Computed values

InGaB2N4 in P-42m was studied in SevenNet-l3i5+D3(BJ) (machine-learned potential), where its volume equals 9 Å³/atom.
Experimentally, unstrained TaV2 (Fd-3m) has a volume of 15.29 Å³/atom (diffraction). Within r²SCAN, C15 TaV2 in Fd-3m (+1% uniaxial strain along [001]) is found to have a volume of 15 Å³/atom.
Ga8P7As in No. 216 was studied in PBE, where its volume equals 21 Å³/atom.
Ca2Ag3Ga3 in No. 6 (-1.5% biaxial strain in the (010) plane) was studied in PET-OMat-S (machine-learned potential), where its volume equals 21 Å³/atom.
SrPbCl4 in No. 166 (+1.5% uniaxial strain along [11-20]) was studied in PET-MAD-S 1.6 (machine-learned potential), where its volume equals 29 Å³/atom.
As measured, ScAgSn (P-62m) has a volume of 20.94 Å³/atom (293 K, diffraction). ScAgSn in P-62m was studied in PBEsol, where its volume equals 21 Å³/atom.
Within MACE-MPA-0 (machine-learned potential), TaVN2 in Pmm2 is found to have a volume of 10 Å³/atom.
RbCrF4 in No. 127 was studied in PBE+U, where its volume equals 16 Å³/atom.